Simulation summary

Compound	Symmetry	Theory	Result	experimental value
elpasolite CLLC	-	r2SCAN+rVV10	net magnetic moment μ 0.0 Bohr magnetons per atom	-
Ir1 Ru1 Si1 Ta1	C2/m, #12	r2SCAN meta-GGA	net magnetic moment μ 0.0 Bohr magnetons per atom	-
barium tantalum oxynitride	Pmma, #51	DFT (PBE)	net magnetic moment μ 0.0 Bohr magnetons per atom	-
Ag1 Ba4 Cu2 In1 O8	I4/mmm, #139	r2SCAN meta-GGA	theoretical density 6.46 g/cc; decomposition energy ΔEd (compound minus competing phases) 57 meV atom⁻¹; cohesive energy 4.67 eV/atom	-
Cu3 Ga4 La1 O12	Im3̄, #204	r2SCAN meta-GGA	decomposition energy ΔEd (compound minus competing phases) 17 meV atom⁻¹	-
Ba5 Pd1 Sr2	I4/m, #87	r2SCAN meta-GGA	E_form -0.1 eV/atom	-
CsMn2SbS	Cmcm	r2SCAN+rVV10	theoretical density 4.67 g/cc; cohesive energy 3.56 eV/atom	-
K2CuAuCl6	P21/c	HSEsol	V/N 26 Å³/atom	-
MnSO4	I-42m	r2SCAN+U	V/N 11 Å³/atom	MnSO4 (Cmcm): volume = 12.09 Å³/atom (diffraction)
yttrium indium oxide	P6₃/mmc, #194	r2SCAN meta-GGA	net magnetic moment μ 0.0 Bohr magnetons per atom	-
CsYI3	P63/mmc	r2SCAN+rVV10	relative mass loss Δm/m0 for the first I removal step 21.1 %	-
Ca1 Ru2	Fd3̄m, #227	r2SCAN meta-GGA	net magnetic moment μ 0.6 Bohr magnetons per atom	-
Ho1 S3 Si1	R3̄, #148	r2SCAN+rVV10	E_form -1.5 eV/atom	-
Ti2SiB2	P63/mmc	r2SCAN meta-GGA	bulk modulus B0 190 GPa	-
BaSrOI2	Ima2	r2SCAN+rVV10	V/N 33 Å³/atom	-
O2 Rb1 Sc1	I4̄2d, #122	HSE06 hybrid DFT	theoretical band gap 5.0 eV	-